Calculated properties

Calculations on CuCr4AlS8 (copper chromium aluminum sulfide) (F-43m) with DFT (PBE) yield a magnetization M of 0.9 μB per atom.
Calculations on HfVSe4 (P-3m1) (+2% biaxial strain in the (0001) plane) with DFT (PBE) yield a magnetization M of 0.2 μB per atom.
With DFT (PBEsol), we obtain for MnZnO2 (manganese zinc oxide) (I41/amd) a magnetization M of 1.2 μB per atom.
Calculations on dicobalt germanide (Pnma) (+2% biaxial strain in the (010) plane) with DFT (PBEsol) yield a magnetization M of 0.3 μB per atom.
Calculations on Cu2FeSnS4 (I-42m) with RPBE yield a magnetization M of 0.5 μB per atom.
Calculations on VHfCN (P4/mmm) with DFT (PBEsol) (remark: doubtful) yield a magnetization M of 0.0 μB per atom.
Calculations on La4Mn3FeSi4 (Pmm2) (+3% biaxial strain in the (001) plane, other dimensions held) with LAK yield a magnetization M of 0.9 μB per atom.
Calculations on Fe2CoNiB4 (iron cobalt nickel boride) (Pm) (+5.4% shear strain between [001] and [010]) with revTPSS yield a magnetization M of 0.2 μB per atom.
Calculations on the Nb-Fe-Al compound Nb3Fe8Al (P3m1) with DFT (PBE) yield a magnetization M of 0.0 μB per atom.
Calculations on a sheet of LiFeI4 with DFT-LDA yield a magnetization M of 0.0 μB per atom.
Calculations on K3Mn2Cl7 (potassium manganese chloride) (I4/mmm) with DFT (PBE) yield a magnetization M of 0.8 μB per atom.
With revPBE, we obtain for alpha-Fe2O3 (R-3c) a magnetization M of 0.0 μB per atom. When it is measured, the saturation moment per atom is 0.002 μB (α (hematite), in a saturating field, along perpendicular to [111], weak ferromagnetic moment of canted antiferromagnet).
Calculations on the Mn-Fe-Ni compound Mn2FeNi3 (Pmmm) with r2SCAN meta-GGA yield a magnetization M of 1.9 μB per atom.
With WC, we obtain for the Ag-Co-Sn compound Ag2CoSn (Pm) (spins ferromagnetic) a magnetization M of 0.4 μB per atom.
Calculations on HfCoNiSi2 (I-4m2) (+1.2% shear strain between [001] and [110]) with DFT (PBE) yield a magnetization M of 0.2 μB per atom.
With DFT (PBE), we obtain for the Zr-Cr-Fe compound ZrCrFe (Amm2) a magnetization M of 0.3 μB per atom.
Calculations on the Co-Cu compound Co3Cu (P-6m2) with r2SCAN meta-GGA yield a magnetization M of 1.3 μB per atom.
Calculations on MnRh2NiAl4 (Cmmm) with DFT (PBEsol) yield a magnetization M of 0.1 μB per atom.
Calculations on FeIr2Ni (P4/mmm) with DFT-LDA (remark: not the ground state) yield a magnetization M of 0.8 μB per atom.
Calculations on AgCu3Mn2F12 (silver copper manganese fluoride) (Cmmm) with PBE+U yield a magnetization M of 0.3 μB per atom.
With HSE03, we obtain for Pb2NbTiO6 (lead niobium titanium oxide) (P4/mmm) (remark: doubtful: a missing or small moment may come from starting with too little spin, or none) a magnetization M of 0.0 μB per atom.
With DFT (PBEsol), we obtain for HfNb2TiO8 (Cmm2) (+1.5% biaxial strain in the (010) plane) a magnetization M of 0.2 μB per atom.
Calculations on Hf2TiCrN4 (hafnium titanium chromium nitride) (P2/m) (+1% biaxial strain in the (100) plane) with DFT (PBE) yield a magnetization M of 0.0 μB per atom.
Calculations on Rb3Mn2FeF9 (rubidium manganese iron fluoride) (P63/mmc) with r2SCAN meta-GGA yield a magnetization M of 0.0 μB per atom.
Calculations on VZrCN (P3m1) with DFT (PBEsol) yield a magnetization M of 0.1 μB per atom.
Calculations on Fe3Co4Pt (Cmmm) (+2.4% uniaxial strain along [001], other dimensions held) with DFT (PBEsol) yield a magnetization M of 1.9 μB per atom.
Calculations on the Fe-Mn-Pd-Ni compound FeMnPdNi (Pmmm) (on the lattice of FePtPdNi) with DFT (PBEsol) yield a magnetization M of 1.8 μB per atom.
With DFT (PBE), we obtain for NiPt (Imm2) a magnetization M of 0.5 μB per atom. In the lab, Ni0.5Pt0.5 (alloy, Fm-3m) shows a saturation moment per atom of 0.22 μB (average moment per atom).
With LDA (VWN), we obtain for the Ir-Mn compound IrMn (P4/mmm) (remark: not the ground state) a magnetization M of 0.5 μB per atom.
With DFT (PBEsol), we obtain for CaRuO2Se (P4/mmm) (at 15 GPa) (remark: doubtful) a magnetization M of 0.0 μB per atom.
With LDA (VWN), we obtain for NdOI (P4/nmm) a magnetization M of 1.0 μB per atom.
Calculations on Nb2WVO8 (niobium tungsten vanadium oxide) (C2/m) with DFT (PBE) (remark: not the ground state) yield a magnetization M of 0.2 μB per atom.